{"compound": "magnesium oxide", "space_group": "Fm-3m", "experiment": "volume = 9.35 Å³/atom (300 K, diffraction)", "method": "r²SCAN+D3(BJ)", "V/N [Å³/atom]": 9}
{"compound": "ordered Ge0.5Si0.5O2", "space_group": "Pmn21", "method": "MACE-MPA-0 (machine-learned potential)", "V/N [Å³/atom]": 9}